First-principles data

compound & space group & case & lab value & theory & average volume per atom [Å³/atom] \\
\hline
B3P2As & I-4m2 & - & - & r2SCAN+D3(BJ) & 12 \\
Sr$_2$HfSnO$_6$ & #225 & - & - & DFT (PBE) & 14 \\
Ba2TiNbS6 & P-3m1 & - & - & DFT (PBEsol) & 22 \\
GeScInS$_4$ & #160 & - & - & rVV10 & 23 \\
Pt$_2$AgNiSi$_4$ & #6 & - & - & MACE-MPA-0 (machine-learned potential) & 15 \\
rock-salt scandium nitride & #225 & - & volume 10.94 Å³/atom (diffraction) & BLYP & 12 \\
hexagonal close-packed rhenium & - & +0.75% equibiaxial strain in (0001) & unstrained Re (P63/mmc): volume 14.71 Å³/atom (diffraction) & EAM (force field) & 15 \\
Li$_{13}$Sn$_5$ & #164 & 3 GPa & Li13Sn5 (P-3m1) at ambient pressure: volume 18.20 Å³/atom (diffraction) & SevenNet-0 (machine-learned potential) & 17 \\
TiTaRuPt & #47 & - & - & RPBE & 16 \\
body-centered cubic tantalum & - & - & volume 18.06 Å³/atom (diffraction) & CHGNet 0.3.0 (machine-learned potential) & 18 \\
KLaBi & #139 & - & - & DFT (PBE) & 42 \\
LaZn2 & Imma & at 4 GPa & LaZn2 (Imma) at ambient pressure: volume 23.00 Å³/atom (diffraction) & SevenNet-l3i5 (machine-learned potential) & 21 \\